Computed values

With revPBE+D3, we obtain for strontianite (SrCO3) (space group Pnma) a cell parameter a of 6.043 Å, a unit-cell parameter b of 5.158 Å and a lattice constant c of 8.463 Å. In experiments on it, a = 6.027, b = 5.107, c = 8.414 Å (diffraction, on the paper's own axes).

With HSE, we obtain for Heusler Rh$_2$MnSn (space group Fm-3m, #225) a site-resolved spin magnetic moment of Rh of 0.49 μB and a site-resolved spin magnetic moment of Mn of 4.22 μB.

Calculations on Tm2S3 (space group Ia-3) with AM05 yield a mean atomic volume of 23.9 Å³/atom. Measurements on Tm2S3 (Ia-3) find a volume of 24.35 Å³/atom (diffraction).

With revPBE+D3, we obtain for rock-salt SnTe (space group Fm-3m) a TO(Γ) frequency of 48.9 1/cm. As measured, it has a zone-centre TO phonon of 3.2 meV (rock salt, 4 K).

With optB88-vdW, we obtain for NaVSi2O6 (space group C2/c) a bulk modulus of 115 GPa. Measurements on it find a bulk modulus of 114.7 GPa (single crystal, single-crystal XRD in diamond-anvil cell to 11 GPa).

Calculations on C15 TaV$_2$ with optB86b-vdW yield a net magnetization of 0.00 Bohr magnetons per atom.

Calculations on Sc$_5$Ge$_3$ (space group P6$_3$/mcm, #193) with vdW-DF2 yield a mean atomic volume of 21.3 Å³/atom.

With HSE06, corrected for spin-orbit coupling, we obtain for AuTeI (space group P2$_1$/c, #14) a computed lowest direct bandgap of 1.53 eV. Experimentally, it has an optical gap of 0.9 eV (approximate value, spectral reflectance).

Calculations on AlB2-type ScB$_2$ with r²SCAN yield a formation energy per atom of -0.91 eV/atom. As measured, it has a formation enthalpy of -307 kJ/mol (AlB2 type, solution calorimetry).

With r2SCAN+rVV10, we obtain for cristobalite-type BPO4 (space group I-4) a low-frequency dielectric constant of 4.8.

With HSE06+D3, we obtain for LaFeO$_3$ perovskite (space group Pnma, #62) a mean atomic volume of 11.8 Å³/atom. Measurements on it find a volume of 12.11 Å³/atom (diffraction).

With HSEsol, we obtain for BaPd(IO$_3$)$_4$ (space group P1, #1) a computed VBM–CBM gap of 3.96 eV. Measurements on it find a band gap of 1.97 eV (UV-vis diffuse reflectance).